First-principles data

* CoZn3 (I4/mmm), treated as non-magnetic: r²SCAN formation energy from the elements 0.03 eV atom⁻¹
* Y2CrSbO7 (Imma): HSE06 (remark: the magnetic order is undecided) highest magnetic moment on any atom 2.49 μ_B, Js 0.27 T, energy of the lowest non-ferromagnetic order relative to the ferromagnetic state 0.0 meV per magnetic atom; vs expt.: Y2CrSbO7 (pyrochlore, Cr/Sb disordered, Fd-3m): saturation moment per atom = 0.2355 μB (powder, in a saturating field, SQUID magnetometry)
* alpha-Hf(11-23) surface: r²SCAN E_vac − EF 3.35 eV; vs expt.: Hf (P63/mmc): work function = 3.53 eV (thermal work function, thermionic)
* La4GeTe3 (Cmmm): RPBE RPBE ΔE_ads(*N) -0.57 eV
* PtS2 (P-3m1), Al_i: the study of a defect (r²SCAN+rVV10, against HSE06's band edges) defect formation enthalpy at mid-gap EF under the growth conditions most favourable to the defect 3.69 eV, midgap interstitial formation energy E_form relative to the elemental phase 0.99 eV
* realgar (As4S4) (P21/c), C on S's site: r²SCAN+rVV10, against HSE06's band edges energy of the defect's acceptor level (E_VBM = 0) 1.45 eV, depth of the deepest CTL from the closest band edge 0.81 eV, defect PL peak position 1.01 eV, classical carrier capture barrier ΔEb 0.67 eV
* Ba3SiO5 (I4/mcm): r²SCAN0 calculated Eg (direct) 6.07 eV, theoretical density 5.83 g/cm3, formation energy with respect to competing phases -6 meV atom⁻¹
* V64ZnAl31C32 (P-6m2): r²SCAN net magnetic moment μ 0.00 μ_B/atom